First-principles data

According to LDA, a (0 0 1) slab of CaAs$_{2}$ (Pnma) (10.4 Å film) (remark: doubtful: it includes the strain energy of another functional's geometry) has a surface energy σ of 0.82 J m-2.
According to HSE06, FeSbS (P2$_{1}$/c) has a formation energy per atom of -0.05 eV/atom.
At the r2SCAN level, Ni$_{2}$Sn$_{3}$ (R-3c) shows a formation energy per atom of -0.12 eV/atom.
At the HSE12+SOC level, a (100) film of SrMgAg (about 9 Å thick (on the ordered crystal's own axes), with Cu for the outermost Ag) shows a calculated energy band gap of 0.00 eV.
According to GW (G0W0 from r2SCAN), C$_{\mathrm{O}}$ in HfSiO$_{4}$ (I4$_{1}$/amd) (1 in 24) has a calculated E$_{LUMO}$ − E$_{HOMO}$ of 3.352 eV.
At the PBEsol level, IrAu$_{2}$Zn$_{5}$ (Fmmm) shows a DOS near E$_{F}$ (about ±0.4 eV) of 0.278 states/eV per atom.
At the r2SCAN level, a (1 0 0) slab of SrTiN$_{2}$ (P4/nmm) (17.3 Å film) shows a conduction band minimum below the vacuum level of 2.14 eV.
According to r2SCAN, YAg2In (Fm-3m) has a unit-cell parameter a of 6.953 Å, a ρ of 8.290 g/cm³, a mean NN distance of 3.011 Å and a smallest interatomic separation of 3.011 Å. In experiments on YAg2In (Fm-3m), a = 6.914 Å (diffraction).
According to HSE06, Fe$_{\mathrm{Zn}}$ (site 1 of 2) in MgCd$_{3}$Zn$_{2}$O$_{6}$ (Pm) (1 in 4) (remark: doubtful: it includes the strain energy of another functional's geometry) has an energy of substitution of 0.06 eV.
According to r2SCAN+rVV10, ScCo2NiC (P4/mmm) has a DOS near E$_{F}$ (about ±0.4 eV) of 0.627 states/eV per atom.
According to HSE06, Ag$_{2}$CuPS$_{4}$ (I-4) has a calculated min. direct gap of 2.550 eV.
At the r2SCAN+D3(BJ) level, D022 TiAl$_{3}$ (I4/mmm) shows a DOS near E$_{F}$ (about ±0.4 eV) of 0.420 states/eV per atom.
At the r2SCAN level, neutral Na$_{\mathrm{Ba}}$ in NaBaHgSb (F-43m) (32-atom cell, from the pure elements) shows a defect formation enthalpy ΔH$_{f}$ of 1.94 eV.
At the PBEsol level, neutral Vac$_{\mathrm{Br}}$ in NbOBrI$_{2}$ (C2/m) (30-atom cell) shows a net μ$_{spin}$ per cell of 1 μ_B.
At the HSE06 level, the (100) surface of Cd5S4Se (I-4) (4.6 Å film) shows a calculated min. direct gap of 2.688 eV.
At the PBEsol level, the (100) surface of Ti5AlPb2 (I4/mcm) (10.6 Å film) shows a vacuum work function of 4.33 eV.
At the SCAN+rVV10 level, Co substituting for Al in chalcopyrite AgAlSe2 (I-42d) (25% Co) shows a largest on-site spin moment of 2.226 μ_B.
According to r2SCAN, TiNb$_{2}$ (I4/mmm) has a DOS near E$_{F}$ (about ±0.4 eV) of 1.527 states/eV per atom.
According to MS1, W$_{\mathrm{Re}}$ in K$_{4}$Re$_{2}$OCl$_{10}$ (Fmmm) (1 in 4) (remark: not the ground state) has a net μ$_{spin}$ per cell of 5 μ_B and a largest on-site spin moment of 1.682 μ_B.
According to r2SCAN, neutral Vac$_{\mathrm{O}}$ (4-fold site) in RuAgO$_{3}$ (Pmmm) (30-atom cell, from the pure elements) has a defect formation enthalpy ΔH$_{f}$ of 2.51 eV.
At the PBEsol level, Mg$_{3}$SeTe$_{2}$ (Cc) shows a cell volume per atom of 30.8 Å^3/atom.
At the MACE-MPA-0 (machine-learned potential) level, a (1 1 0) slab of ordered Mg$_{1.5}$Zn$_{0.5}$In (P4/mmm) (4.4 Å film) shows a surface energy σ of 0.58 J m-2.
According to HSE06, Sn$_{\mathrm{Co}}$ in Co$_{2}$B (I4/mcm) (1 in 16) has a DOS near E$_{F}$ (about ±0.4 eV) of 0.191 states/eV per atom, a spin polarisation in the vicinity of the Fermi level of 21.69 %, a net μ$_{spin}$ per cell of 22.5 μ_B and a largest on-site spin moment of 1.955 μ_B.
According to PBEsol, beta-Cr$_{2}$N (P-31m) has a DOS near E$_{F}$ (about ±0.4 eV) of 1.043 states/eV per atom.
According to PBEsol, a (1 0 0) slab of ZrMoGe (Pnma) (10.5 Å film) has a surface energy σ of 2.89 J m-2.
At the optB88-vdW level, a (0001) slab of Sc$_{4}$HfAl$_{2}$ (R-3m) (21.8 Å film) shows a DOS near E$_{F}$ (about ±0.2 eV) of 1.232 states/eV per atom.
At the r2SCAN+rVV10 level, V substituting for Si in La2SiO5 (P21/c) (1 in 4) (remark: doubtful: it includes the strain energy of another functional's geometry) shows an energy of substitution of 1.88 eV.
At the PBEsol level, Sc4BBrCl4 (C2/m) shows a Debye temperature from elastic constants of 343.0 K.
According to SOGGA, a (11-20) slab of MoRhCo$_{2}$ (P3m1) (6.6 Å film) has a DOS near E$_{F}$ (about ±0.2 eV) of 1.299 states/eV per atom, a spin polarisation in the vicinity of the Fermi level of -36.88 % and a largest on-site spin moment of 1.933 μ_B.
At the PBEsol+DMFT level, Ti$_{\mathrm{Fe}}$ in AgFeS$_{2}$O$_{8}$ (C2/m) (1 in 4) (remark: not the ground state) shows a largest screened d-shell local moment in the paramagnetic phase of 3.796 μ_B and a highest instantaneous on-site magnetic moment of the d electrons of 3.823 μ_B.
According to HSE06, S substituting for O (1-fold site) in Sn3PO4F3 (P1) (1 in 12) has an energy of substitution of 2.89 eV.
At the r2SCAN+D3(BJ)-ATM level, a (1 1 0) slab of ordered LaAs$_{0.5}$Sb$_{0.5}$ (P4/mmm) (12.6 Å film) shows a surface energy σ of 0.66 J m-2.